[PBEsol] Au2Zn2In (P4/mbm), neutral Au-on-In antisite, 30-atom cell: density of states within about 0.4 eV of the Fermi level = 0.286 states/eV per atom
[r2SCAN] tetragonal NiCuAl(110) surface (I4mm, no. 107), d_slab = 6.2 Å: mean distance to the nearest neighbour = 2.417 Å, distance between the film's outermost nuclei = 4.244 Å, shortest distance between two atoms = 2.343 Å
[TM] trigonal In3B3P5As (P3m1, no. 156): density of states within about 0.4 eV of the Fermi level = 0.120 states/eV per atom
[r2SCAN] rhombohedral LaAuCu2(11-20) surface (R3m, no. 160), d_slab = 8.6 Å: work function = 3.63 eV
[optPBE-vdW] tetragonal Mo4BSi(101) surface (P4/mcc, no. 124), d_slab = 7.4 Å (remark: doubtful: it includes the strain energy of another functional's geometry): surface energy = 2.58 J/m2
[PBEsol] cubic iron (Fe) (Fm-3m, no. 225), (001) surface plane, d_slab = 3.4 Å: work function = 4.86 eV [expt.: Fe (bcc, Im-3m): work function = 4.68 eV (single crystal, (001) face)]
[r2SCAN] AgTl3Te2 (P21/c): computed widest gap near the Fermi level = 0.877 eV, computed gap between filled and empty levels = 0.877 eV
[r2SCAN] Zr3Ti2Zn (P4/mmm), (110) surface, 4.3 Å film: surface energy = 1.50 J/m2
[PBEsol] In3Ga2Te5 (I4/mmm): density of states within about 0.2 eV of the Fermi level = 0.417 states/eV per atom
[mBEEF] tetragonal Y2HfRh2 (P4/mbm, no. 127), neutral Rh monovacancy, 30-atom simulation cell: density of states within about 0.4 eV of the Fermi level = 0.783 states/eV per atom
[LDA] TaTiMoAl8Ni (P3m1): density of states within about 0.4 eV of the Fermi level = 0.440 states/eV per atom
[HISS] orthorhombic FeCo5 (Cmmm, no. 65): computed band gap = 0.00 eV
[HSE06] tetragonal Y3ScIn4(110) surface (P4/mmm, no. 123), d_slab = 7.7 Å: computed band gap = 0.00 eV
[r2SCAN+SOC] tetragonal SrHfPt(100) surface (P4/nmm, no. 129), d_slab = 11.7 Å (remark: doubtful: it includes the strain energy of another functional's geometry): surface energy = 1.23 J/m2
[HISS] Pb2SeO4F2 (C2/c), (110) surface, 8.7 Å film: ionization potential = 7.40 eV
[PBEsol] D019 trinickel aluminide(10-10) surface, d_slab = 8.7 Å: density of states within about 0.2 eV of the Fermi level = 1.047 states/eV per atom, spin polarisation near the Fermi level = -31.11 %, largest spin moment on one atom = 0.255 μB
[PBEsol] tetragonal CaGa2Al2(100) surface (P4/nmm, no. 129), d_slab = 4.3 Å (remark: doubtful): density of states within about 0.2 eV of the Fermi level = 0.383 states/eV per atom
[BEEF-vdW] SnSi3C2Ge2 (Pm): density of states within about 0.4 eV of the Fermi level = 0.072 states/eV per atom
[MS1] La2H5 (I41/amd) (remark: doubtful: it includes the strain energy of another functional's geometry): formation energy = -0.71 eV/atom
[r2SCAN+SOC] hexagonal molybdenum mononitride (MoN) (P63/mmc, no. 194): density of states within about 0.4 eV of the Fermi level = 0.390 states/eV per atom
[r2SCAN] rhombohedral PtPdNi2 (R-3m, no. 166), Co replacing Ni (next to 9 Ni and 3 Pd), Co doping level: 25%: density of states within about 0.4 eV of the Fermi level = 1.077 states/eV per atom, spin polarisation near the Fermi level = -47.18 %, net spin moment of the cell = 5.106 μB, largest spin moment on one atom = 2.139 μB
[r2SCAN] monoclinic Co2Pt5Ni3(100) surface (C2/m, no. 12), d_slab = 16.3 Å: surface energy = 2.30 J/m2
[vdW-DF2] trigonal Fe7Co2 (P-3m1, no. 164) (remark: doubtful: it includes the strain energy of another functional's geometry): formation energy = -0.03 eV/atom
[PBEsol] ZrBrCl, neutral Cl-on-Br antisite in a sheet, 36-atom cell (remark: doubtful): ionization potential = 4.01 eV
[PBEsol] cubic Nb2MoCo (Fm-3m, no. 225), Ti replacing Nb, 1 out of 16: lattice constant a = 6.228 Å, mean distance from the doped site to its 8 nearest neighbours = 2.682 Å, change in volume per atom = -0.532 %
[PBEsol] tetragonal Y2RuCo (P4/mmm, no. 123), Ni replacing Ru, 1 out of 8: density of states within about 0.4 eV of the Fermi level = 0.737 states/eV per atom
[r2SCAN] rhombohedral MnIn2SnO6 (R-3, no. 148), neutral Sn on the In site, 30-atom simulation cell (remark: not the ground state): mean outward shift of the defect site's first shell of neighbours = -0.070 Å, largest shift of a host atom = 0.103 Å
[vdW-DF2] Hg3SeTe2 (Imm2), (010) surface, 13.6 Å film (remark: doubtful: it includes the strain energy of another functional's geometry): surface energy = 0.13 J/m2
[r2SCAN+rVV10] tetragonal Hf3Cu (P4/mmm, no. 123): formation energy = -0.08 eV/atom
[optB88-vdW] orthorhombic Cu2HgSnS4(110) surface (Pmn21, no. 31), d_slab = 10.1 Å: computed band gap = 0.24 eV [expt.: bulk Cu2HgSnS4 (I-42m): band gap = 0.83 eV (powder, UV/Vis/NIR diffuse reflectance)]
[HSE06] orthorhombic BaZnSe2(001) surface (Pnma, no. 62), d_slab = 7.6 Å: mean distance to the nearest neighbour = 2.569 Å, distance between the film's outermost nuclei = 6.356 Å, shortest distance between two atoms = 2.345 Å
[GAM] hexagonal TaMo2CN2(11-20) surface (P-6m2, no. 187), d_slab = 8.7 Å (remark: doubtful: it includes the strain energy of another functional's geometry): surface energy = 2.52 J/m2